First-principles data

With GW (G0W0 from PBE), we obtain for antifluorite Na2Te (+2.4% axial strain in the [111] direction) a computed bandgap energy of 3.28 eV.
With DFT-PBEsol, we obtain for Sn2Ge2SeTe3 (space group Cm) (-3% uniaxial strain along [001]) a computed bandgap energy of 0.18 eV.
With HSE06@PBE, we obtain for 2H-AgGaO2 (-3.6% (0001) biaxial strain) a computed bandgap energy of 1.79 eV. Experimentally, unstrained AgGaO2 (3-layer polytype, R-3m) has a band gap of 2.5 eV (powder, diffuse reflectance).
Calculations on triclinic CsSrCl3 (space group No. 1) (in the unit cell of CsSrBr3) with revPBE+D3(BJ) yield a computed bandgap energy of 4.87 eV.